Calculations on Nb6SnGeC2 (Amm2) with MS-B86bl yield a mean atomic volume of 15.4 A^3/atom. With SevenNet-l3i5 (machine-learned potential), we obtain for Pt8Cu (#139) a mean atomic volume of 15.4 A^3/atom. Calculations on K2TeIBr3 (#42) with r2SCAN meta-GGA yield a mean atomic volume of 38.2 A^3/atom. With MACE-MPA-0 (machine-learned potential), we obtain for Ru2Ni3Al5 (#65) a mean atomic volume of 12.7 A^3/atom. Calculations on Ir4Ni (R-3m) with r2SCAN meta-GGA yield a mean atomic volume of 13.6 A^3/atom. With HSE06 hybrid DFT, we obtain for Ba6SbAsCl2Br4 (#139) a mean atomic volume of 42.0 A^3/atom. With MEAM (force field), we obtain for Pt2Al3 (P-3m1) a mean atomic volume of 16.2 A^3/atom. With r²SCAN+D3(BJ), we obtain for Sc2CF2 (#164) a mean atomic volume of 12.2 A^3/atom. Calculations on CoNi4Cu (P4/mmm) with EAM (force field) yield a mean atomic volume of 11.1 A^3/atom. Calculations on La2IrAg (#166) with r2SCAN meta-GGA yield a mean atomic volume of 29.0 A^3/atom. With r2SCAN meta-GGA, we obtain for PtNi4Cu4 (I4/mmm) a mean atomic volume of 11.4 A^3/atom. Calculations on FrAg3S2 (#164) with PET-MAD-S 1.6 (machine-learned potential) (remark: doubtful: it relaxed to a cell whose proportions differ from the given one's by over 8%) yield a mean atomic volume of 32.1 A^3/atom. Calculations on Ca2HFCl2 (#115) with HSE06+D3(BJ) yield a mean atomic volume of 16.3 A^3/atom. Calculations on Sr2TiO3F2 (#129) with HSE06 hybrid DFT yield a mean atomic volume of 14.0 A^3/atom. Calculations on Al5PAsSb3 (#160) with r2SCAN meta-GGA yield a mean atomic volume of 26.2 A^3/atom. With r2SCAN meta-GGA, we obtain for YNbO4 (P2/c) a mean atomic volume of 12.2 A^3/atom. Measurements on YNbO4 (C2/c) find a volume of 12.22 Å³/atom (diffraction).